DFT results

1. CaK₂Te₂ in No. 72: PBEsol directionally averaged hole effective mass (harmonic mean) 1.415 m_0, shear modulus (VRH average) 5.30 GPa, Hill Young's modulus EH 14.21 GPa, Poisson's ratio νH in the Hill approximation 0.341, longitudinal acoustic velocity (polycrystalline average) 2.721 km/s
2. CuCsS in No. 63: PBEsol (remark: doubtful) directionally averaged hole effective mass (harmonic mean) 1.607 m_0
3. LuYLi₂S₄ in No. 119: SCAN+rVV10 cell volume per atom 20 Å³ per atom
4. AgKTe in No. 194: HSE06 formation enthalpy -0.8 eV atom⁻¹
5. RbHS in No. 63: PBEsol lowest Γ-point phonon frequency excluding acoustic modes (imaginary reported as negative) 47.51 cm-1, mean electronic dielectric constant ε∞ 2.991, static refractive index n(0) averaged over directions 1.730
6. ZnSr₂Te₂F₂ in No. 115, +3.6% isotropic strain within the (100) plane: TM (remark: doubtful: the cell may not be fully relaxed) E_strain 19.03 meV per atom
7. CuGaTeS in Cc: HSE06 D_calc 5.299 g cm⁻³, nearest-neighbor distance averaged over all atoms 2.394 Å, unit cell dimension a 8.081 Å, b 8.085 Å, cell parameter along the c axis 6.854 Å, angle β between the conventional lattice vectors a and c 124.9 °
8. Ga₄SrO₇ in No. 15, +0.8% [001] uniaxial strain: r²SCAN cell volume per atom 14 Å³ per atom; vs measured: unstrained Ga4SrO7 (C2/c): volume = 14.11 Å³/atom (diffraction)
9. ZnLiKTe₂ in No. 156: PBEsol elastic modulus C13 13.28 GPa, elastic modulus C33 43.52 GPa, elastic modulus C44 14.50 GPa, Poisson's ratio νH in the Hill approximation 0.260, longitudinal acoustic velocity (polycrystalline average) 3.273 km/s, polycrystalline transverse sound velocity 1.864 km/s
10. ordered AlAs₀.₅Sb₀.₅ in No. 115: PBEsol electron band mass 0.13 m_0
11. NiSi in No. 59, +3.38% shear deformation between [001] and [010]: r²SCAN lowest Γ-point phonon frequency excluding acoustic modes (imaginary reported as negative) 186.9 cm-1
12. ordered In₀.₆Al₀.₄N in No. 44: HSE06 calculated Eg 1.8 eV; vs measured: In0.6Al0.4N (alloy, P63mc): optical gap = 2.3 eV (film, 298 K, apparent gap, high residual carrier concentration, optical transmittance)
13. Li₃Cl₂At in No. 44, -1.2% isotropic strain within the (001) plane: r²SCAN unit cell dimension a 4.173 Å, b 12.50 Å, cell parameter along the c axis 5.721 Å, D_calc 3.359 g cm⁻³, nearest-neighbor distance averaged over all atoms 2.450 Å, distance from lithium to the closest atom in its first coordination shell 2.372 Å
14. TiAg₂MgS₄ in No. 82: LDA (remark: doubtful: it includes the strain energy of another functional's geometry) formation enthalpy -0.9 eV atom⁻¹
15. MoAlNb₂ in No. 123: r²SCAN cell volume per atom 17 Å³ per atom
16. Fe3GaSi2 in P6/mmm, +1.6% biaxial strain in the (0001) plane, other dimensions held: PBEsol electronic density of states near the Fermi level (within about 0.4 eV) 0.556 states/eV per atom, highest zone-center phonon frequency of the computed cell 455.9 cm-1, maximum local spin moment 1.526 μB, E_strain 9.244 meV per atom, average in-plane stress (tensile positive) 6.721 GPa
17. ordered In₀.₂Al₀.₈As₀.₄Sb₀.₆ in No. 8, uniaxially strained by +2% along [010], zero transverse strain: HSE06 nearest-neighbor distance averaged over all atoms 2.582 Å, distance from indium to the closest atom in its first coordination shell 2.787 Å, distance from In to its farthest first-shell neighbor 2.807 Å
18. AsGa3N4 in R3m: PBEsol cell volume per atom 12 Å³ per atom
19. Ni2CuTi in I4/mmm: rev-vdW-DF2 formation enthalpy -0.4 eV atom⁻¹
20. Pd₄ZnSr in No. 65: r²SCAN cell volume per atom 18 Å³ per atom
21. Pb₃Mg₂S₅ in No. 166, +2% [11̄00] uniaxial strain: r²SCAN (remark: without LO-TO splitting) highest phonon wavenumber at q = 0 (without LO–TO splitting) 321 cm-1
22. TiSTe in C2/m: N12-SX calculated Eg 0.0 eV
23. CaMgBa₂Se₄ in No. 10: SevenNet-l3i5 (machine-learned potential) compression modulus 42 GPa
24. HfW₃Se₄Te₄ in No. 25: r2SCAN+rVV10 formation enthalpy -0.5 eV atom⁻¹
25. Al₈Pt₃Ni in No. 221: r²SCAN (remark: doubtful; without LO-TO splitting) highest phonon wavenumber at q = 0 (without LO–TO splitting) 324 cm-1
26. AuInSe2 in R-3m: HSE06 calculated Eg 0.8 eV
27. B₂NP in No. 115, +2% isotropic strain within the (001) plane: B3LYP calculated Eg 2.2 eV
28. L10 AuCu in P4/mmm, -2.4% uniaxial strain along [001]: EAM (force field) lowest Γ-point phonon frequency excluding acoustic modes (imaginary reported as negative) 146.5 cm-1
29. AuScO₂ in No. 194, +1% isotropic strain within the (0001) plane: PBEsol directionally averaged hole effective mass (harmonic mean) 0.638 m_0, E_strain 1.628 meV per atom, average in-plane stress (tensile positive) 2.067 GPa
30. SnV₂ in No. 139: r²SCAN compression modulus 160 GPa
31. PbBaSO₆ in No. 149: PBEsol elastic modulus C33 111.7 GPa, elastic modulus C44 32.89 GPa, Poisson's ratio νH in the Hill approximation 0.335, longitudinal acoustic velocity (polycrystalline average) 4.852 km/s, polycrystalline transverse sound velocity 2.418 km/s, Debye temperature from elastic constants 331.1 K
32. Ni₂ZrSc in No. 123: HSE06 formation enthalpy -0.4 eV atom⁻¹